Computed values

| Crystal | Space group | System | Method | Remark | Result | experimental value |
|---|---|---|---|---|---|---|
| Fe<sub>2</sub>Mn | #139 | -3% strain applied along the [110] axis | LAK | doubtful | volume 14.0 A^3/atom | - |
| TiN | Fm-3m | on the lattice of HfN | SevenNet-0 (machine-learned potential) | - | polycrystalline shear modulus in the Voigt-Reuss-Hill approximation 62.72 GPa; E<sub>Hill</sub> 156.0 GPa; c<sub>11</sub> 162.8 GPa; c<sub>12</sub> 70.83 GPa; c<sub>44</sub> 77.18 GPa; ν<sub>H</sub> 0.244 | unstrained TiN (Fm-3m): shear modulus 173 GPa (Brillouin scattering), Young's modulus 343 GPa, Poisson's ratio 0.22; unstrained TiN (cubic, Fm-3m): C11 631 GPa, C12 165 GPa, C44 163 GPa |
| NaLiTaNbO<sub>6</sub> | #5 | -1% strain applied along the [001] axis | HSE06@PBE | - | calculated VBM–CBM gap 5.84 eV | - |
| HfCoIr<sub>2</sub>Si<sub>4</sub> | #6 | (001) biaxial strain, ε = -3% | PET-MAD-S 1.6 (machine-learned potential) | - | volume 13.9 A^3/atom | - |
| BiAlO3 | R3m | - | PBE | - | volume 11.5 A^3/atom | - |
| MgSiN<sub>2</sub> | #166 | - | PBEsol | - | ΔE<sub>f</sub> -1.06 eV/atom | - |
| L10 NiZn | #123 | +3% (001) biaxial strain, out-of-plane dimension fixed | r2SCAN | - | electronic DOS in a window of about ±0.2 eV centered on the Fermi energy 0.311 states/eV per atom; average Fermi velocity 7.316 10⁵ m/s | - |
| Li<sub>2</sub>Nb<sub>4</sub>O<sub>11</sub> | #12 | under 12 GPa pressure | PBE+D3(BJ) | - | a-axis lattice constant 14.50 Å; unit cell dimension b 3.716 Å; c-axis length 8.587 Å; crystal density 4.819 g/cc; average nearest-neighbor distance 1.817 Å; minimum first-shell coordination distance d<sub>min</sub> of Nb 1.722 Å | - |
| BaSrTi<sub>2</sub>O<sub>6</sub> | #8 | (001) biaxial strain, ε = +1.5% | rigid-ion Morse (force field) | doubtful | volume 12.6 A^3/atom | - |
| Sr<sub>2</sub>ZrTiO<sub>6</sub> | #87 | - | PBEsol | - | crystal density 5.357 g/cc; average nearest-neighbor distance 2.097 Å; a-axis lattice constant 5.611 Å; c-axis length 8.078 Å; average Zr-site bond length (6 nearest neighbors) 2.077 Å | - |
| Zn<sub>2</sub>STe | #115 | (110) biaxial strain, ε = -2.25% | PBEsol | - | volume 22.8 A^3/atom | - |
| KPb<sub>2</sub> | #227 | - | r2SCAN | doubtful | electronic DOS in a window of about ±0.2 eV centered on the Fermi energy 0.822 states/eV per atom | - |
| Ba<sub>4</sub>Co<sub>2</sub>Sb<sub>2</sub>O<sub>9</sub> | #69 | - | PBE+U | - | a-axis lattice constant 8.531 Å; unit cell dimension b 8.736 Å; c-axis length 16.00 Å | - |
| S | #152 | - | PBE | - | lowest zone-centre optic mode frequency (negative when imaginary) 57.33 cm-1 | - |
| LiGaBr<sub>4</sub> | #65 | - | LDA | - | hole effective mass (harmonic mean over directions) 0.962 m_0 | - |
| half-Heusler ScPdSb | #216 | - | PBEsol | - | a-axis lattice constant 6.292 Å; crystal density 7.283 g/cc; average nearest-neighbor distance 2.725 Å; minimum first-shell coordination distance d<sub>min</sub> of Sc 2.725 Å; maximum distance from Sc to its first-shell neighbors 2.725 Å | - |
| η-AuSn<sub>4</sub> | #68 | - | PBEsol | - | ΔE<sub>f</sub> -0.13 eV/atom | AuSn4 (η, Aea2): formation enthalpy -38.7 kJ/mol, or -0.0802 eV/atom (273 K) |
| Ir₂PtRuSi₄ | Pm | - | LDA | doubtful: it includes the strain energy of another functional's geometry | ΔE<sub>f</sub> -0.73 eV/atom | - |
| AuCdSi | #69 | - | PBEsol | - | ΔE<sub>f</sub> 0.13 eV/atom | - |
| Pb<sub>2</sub>OF<sub>5</sub> | #12 | - | PBE | doubtful: it includes the strain energy of another functional's geometry | ΔE<sub>f</sub> -1.83 eV/atom | - |
| Zr<sub>4</sub>Co<sub>7</sub>Ge<sub>6</sub> | #229 | +0.5% strain applied along the [001] axis | revPBE | - | volume 14.7 A^3/atom | - |
| InMnO<sub>3</sub> | #194 | - | PET-OMat-S (machine-learned potential) | not the ground state | volume 12.2 A^3/atom | - |
| AgCu<sub>2</sub>Al<sub>3</sub>O<sub>6</sub> | #12 | (001) biaxial strain, ε = -0.5% | revPBE+D3(BJ) | - | CBM effective mass 0.62 m_0 | - |
| SnWO<sub>5</sub> | #107 | - | PBE | - | volume 19.1 A^3/atom | - |